Q: What does DFT (PBE) give for PtNiGe2 (Pmc21)?
A: The formation energy from the elements is -0.39 eV atom⁻¹.

Task: estimate the DFT (PBEsol) result for a carbon atom occupying a nitrogen lattice site (site 2 of 6) in Ga5AlN6 (P3m1) (on 1 of 24 sublattice sites).
Answer: a-axis lattice constant 3.169 Å, unit-cell parameter c 15.53 Å, average nearest-neighbor distance at the 4-coordinate dopant site 1.955 Å and change in cell volume per atom 0.436 %

Experimentally, MoAs2 (C2/m) has a band gap of 0 eV (a metal, no gap).
Task: estimate the DFT (PBEsol) result for molybdenum diarsenide (I4/mmm).
Answer: calculated E_gap 0.00 eV

Task: estimate the DFT (PBEsol) result for a cadmium atom occupying a gallium lattice site (site 1 of 4) in a sheet of In2Ga4SeS5 (on 1 of 12 sublattice sites).
Answer: E_vac − E_VBM 5.88 eV

Task: estimate the DFT (LDA) result for FeCoPtNi (P4mm).
Answer: spin polarization P close to the Fermi level -63.94 %, modulus of rigidity (Hill average) 118.3 GPa, Hill Young's modulus E_H 307.4 GPa, second-order elastic constant C11 469.3 GPa, second-order elastic constant C12 126.3 GPa and second-order elastic constant C13 197.8 GPa

Task: estimate the PET-OMat-S (machine-learned potential) result for Si3Ge2Sn (P3m1).
Answer: lowest zone-centre optic mode frequency (negative when imaginary) 51.47 cm⁻¹

Q: What does revPBE give for a neutral C vacancy in HfZrC2 (R-3m) (28-atom cell, from the pure elements) (remark: doubtful: it includes the strain energy of another functional's geometry)?
A: The energy of formation is 1.26 eV.

As measured, GaAlO3 (alloy, R-3c) has a band gap of 6.45 eV (film, XPS energy-loss onset).
Task: estimate the DFT (LDA) result for GaAlO3 (R32).
Answer: calculated E_gap 4.13 eV